When monoclinic Na2FeOsO6 (space group #14) is calculated with the RPA on formation and cohesion (on r²SCAN's orbitals) (remark: from ferromagnetic bcc Fe and O2 molecules), the E_f (RPA) is -1.45 eV atom⁻¹.

When orthorhombic Ba2LaSc2AlO8 (space group #26) is calculated with the RPA on formation and cohesion (on r²SCAN's orbitals), the E_f (RPA) is -3.53 eV atom⁻¹.

When orthorhombic CaCl2 (space group #60) is calculated with the RPA on formation and cohesion (on r²SCAN's orbitals), the E_f (RPA) is -2.73 eV atom⁻¹ and the cohesive energy in the random-phase approximation is 4.02 eV atom⁻¹. Measurements on CaCl2 (Pnnm) find a formation enthalpy of -795 kJ/mol (298.15 K) and a cohesive energy of 296.2 kcal/mol (298 K).

When monoclinic FePTe (space group #14) is calculated with the RPA on formation and cohesion (on r²SCAN's orbitals), the E_f (RPA) is -0.35 eV atom⁻¹ and the cohesive energy in the random-phase approximation is 3.61 eV atom⁻¹.

We ran the RPA on formation and cohesion (on r²SCAN's orbitals) on tetragonal TiWN2 (space group #123) (remark: from hcp Ti) and found that its E_f (RPA) is -0.80 eV atom⁻¹.

We ran the RPA on formation and cohesion (on r²SCAN's orbitals) on GaAlS3 (space group Cc) and found that its E_f (RPA) is -1.09 eV atom⁻¹ and its cohesive energy in the random-phase approximation is 3.92 eV atom⁻¹.

When tetragonal Cu3AlTe4 (space group #121) is calculated with the RPA on formation and cohesion (on r²SCAN's orbitals), the E_f (RPA) is -0.23 eV atom⁻¹ and the cohesive energy in the random-phase approximation is 2.97 eV atom⁻¹.

When orthorhombic CaLaNi (space group #63) is calculated with the RPA on formation and cohesion (on r²SCAN's orbitals), the E_f (RPA) is -0.15 eV atom⁻¹.

When orthorhombic ThOsTa2O3 (space group #67) is calculated with the RPA on formation and cohesion (on r²SCAN's orbitals), the E_f (RPA) is -2.28 eV atom⁻¹.

We ran the RPA on formation and cohesion (on r²SCAN's orbitals) on rhombohedral Sr2Sn2Te (space group #166) (remark: from white Sn) and found that its E_f (RPA) is -1.16 eV atom⁻¹.

When orthorhombic Pt3Ge2 (space group #63) is calculated with the RPA on formation and cohesion (on r²SCAN's orbitals), the E_f (RPA) is -0.41 eV atom⁻¹ and the cohesive energy in the random-phase approximation is 5.30 eV atom⁻¹.

When cubic IrSbTe (space group #198) is calculated with the RPA on formation and cohesion (on r²SCAN's orbitals), the E_f (RPA) is -0.50 eV atom⁻¹ and the cohesive energy in the random-phase approximation is 4.57 eV atom⁻¹.

When rhombohedral Y3ZrO6 (space group #148) is calculated with the RPA on formation and cohesion (on r²SCAN's orbitals) (remark: from hcp Zr), the E_f (RPA) is -3.69 eV atom⁻¹.

We ran the RPA on formation and cohesion (on r²SCAN's orbitals) on SnTa2O6 (space group C2/c) (remark: from white Sn) and found that its E_f (RPA) is -2.69 eV atom⁻¹.

When tetragonal LaIrAs (space group #109) is calculated with the RPA on formation and cohesion (on r²SCAN's orbitals), the E_f (RPA) is -1.03 eV atom⁻¹.

When rhombohedral YCoSi2 (space group #166) is calculated with the RPA on formation and cohesion (on r²SCAN's orbitals) (remark: from ferromagnetic hcp Co), the E_f (RPA) is -0.71 eV atom⁻¹.

We ran the RPA on formation and cohesion (on r²SCAN's orbitals) on La2PtGe (space group P21/m) and found that its E_f (RPA) is -0.95 eV atom⁻¹.

We ran the RPA on formation and cohesion (on r²SCAN's orbitals) on monoclinic Si2B11P (space group #8) and found that its E_f (RPA) is -0.18 eV atom⁻¹ and its cohesive energy in the random-phase approximation is 5.45 eV atom⁻¹.

When Sr2Sn (space group Pnma) is calculated with the RPA on formation and cohesion (on r²SCAN's orbitals) (remark: from white Sn), the E_f (RPA) is -0.74 eV atom⁻¹.

When tetragonal SrTiF6 (space group #87) is calculated with the RPA on formation and cohesion (on r²SCAN's orbitals) (remark: from hcp Ti), the E_f (RPA) is -3.74 eV atom⁻¹.

We ran the RPA on formation and cohesion (on r²SCAN's orbitals) on Heusler ScNi2Sn (remark: from white Sn) and found that its E_f (RPA) is -0.58 eV atom⁻¹.

When orthorhombic BaTe (space group #63) is calculated with the RPA on formation and cohesion (on r²SCAN's orbitals), the E_f (RPA) is -1.98 eV atom⁻¹ and the cohesive energy in the random-phase approximation is 3.99 eV atom⁻¹. Measurements on BaTe (Fm-3m) find a formation enthalpy of -269.6 kJ/mol and a cohesive energy of 707 kJ/mol (heats of formation).

When tetragonal Be2SiON2 (space group #119) is calculated with the RPA on formation and cohesion (on r²SCAN's orbitals), the E_f (RPA) is -1.90 eV atom⁻¹ and the cohesive energy in the random-phase approximation is 5.71 eV atom⁻¹.

We ran the RPA on formation and cohesion (on r²SCAN's orbitals) on Ti3SiC2 (space group P63/mmc) (remark: from hcp Ti) and found that its E_f (RPA) is -0.86 eV atom⁻¹.

When LaIr2O6 (space group P-31m) is calculated with the RPA on formation and cohesion (on r²SCAN's orbitals), the E_f (RPA) is -1.50 eV atom⁻¹.

When hexagonal Ni2Be3B (space group #194) is calculated with the RPA on formation and cohesion (on r²SCAN's orbitals), the E_f (RPA) is -0.26 eV atom⁻¹ and the cohesive energy in the random-phase approximation is 4.21 eV atom⁻¹.

When triclinic Li2CoFeAlS5 (space group #1) is calculated with the RPA on formation and cohesion (on r²SCAN's orbitals) (remark: from ferromagnetic hcp Co), the E_f (RPA) is -1.03 eV atom⁻¹.

We ran the RPA on formation and cohesion (on r²SCAN's orbitals) on Rb2LiSc3S6 (space group R-3m) and found that its E_f (RPA) is -1.99 eV atom⁻¹.

When orthorhombic MgSO4 (space group #63) is calculated with the RPA on formation and cohesion (on r²SCAN's orbitals), the E_f (RPA) is -2.13 eV atom⁻¹ and the cohesive energy in the random-phase approximation is 4.45 eV atom⁻¹. As measured, it has a formation enthalpy of -1289 kJ/mol, or -2.226 eV/atom (powder, 298.15 K, HCl solution calorimetry by Ko and Daut). As measured, MgSO4 (phase not stated) has a cohesive energy of 4.6779 eV per atom (enthalpy of atomisation at 298 K).

We ran the RPA on formation and cohesion (on r²SCAN's orbitals) on TaVO3F4 (space group P3m1) and found that its E_f (RPA) is -2.82 eV atom⁻¹.

When cubic MnCu4Sn (space group #216) is calculated with the RPA on formation and cohesion (on r²SCAN's orbitals) (remark: from α-Mn and white Sn), the E_f (RPA) is -0.10 eV atom⁻¹.

We ran the RPA on formation and cohesion (on r²SCAN's orbitals) on Fe3C-type Pd3Si and found that its E_f (RPA) is -0.58 eV atom⁻¹ and its cohesive energy in the random-phase approximation is 4.37 eV atom⁻¹. In the lab, it shows a formation enthalpy of -252.3 kJ/mol.